Q: What does BLYP give for barium copper bismuth arsenide (Ba2Cu2BiAs) (P-6m2) (at 1 GPa)?
A: The calculated band gap is 0.00 eV.

Q: What does r2SCANh give for silver yttrium indium iodide (AgYIn2I6) (R3) (on the lattice of KYIn2I6)?
A: The calculated band gap is 3.27 eV.

As measured, RuGe0.5Si0.5 (alloy, P213) has a band gap of 0.2 eV (electrical transport).
Q: What does PBEsol give for ordered RuGe0.5Si0.5 (P2_1) (remark: doubtful: the gap is so narrow that the bands may be crossed or inverted)?
A: The calculated band gap is 0.14 eV.

Task: estimate the HSE06 result for tantalum vanadium boride (TaVB4) (Pmma).
Answer: calculated band gap 0.00 eV

Task: estimate the GAM result for α-CO (P2_13) (-3.6% uniaxial strain along [001]) (remark: doubtful: the cells may differ in a second way, such as a distortion that only some of them made, so their differences needn't come from the stated change).
Answer: calculated band gap 5.95 eV

Task: estimate the r²SCAN result for NbWRuNi5 intermetallic (Pmm2) (-3% biaxial strain in the (001) plane).
Answer: calculated band gap 0.00 eV

Q: What does DD-r2SCANH give for ordered Al0.8Ga0.2P (I-4)?
A: The calculated band gap is 2.48 eV.

Task: estimate the mBEEF result for lithium silver tungsten oxide (LiAgWO4) (I-4).
Answer: calculated band gap 3.21 eV

As measured, unstrained ZnGa2Se4 (defective stannite, I-42m) has a band gap of 2.44 eV (single crystal, 0 K, temperature-dependent optical absorption).
Q: What does HSE06 give for zinc gallium selenide (ZnGa2Se4) (Fd-3m) (-3% uniaxial strain along [110])?
A: The calculated band gap is 1.26 eV.

Task: estimate the PBEsol+DMFT result for In2Ga2ZnCuO8 (Pm) (+2% uniaxial strain along [010]).
Answer: calculated band gap 2.23 eV

Task: estimate the HSE06 result for lutetium iron silicide (LuFeSi) (Pnma) (on the lattice of ScFeSi).
Answer: calculated band gap 0.00 eV

Task: estimate the HSE06 result for In2AlPAs2 (Pm) (+2% uniaxial strain along [001], other dimensions held).
Answer: calculated band gap 0.90 eV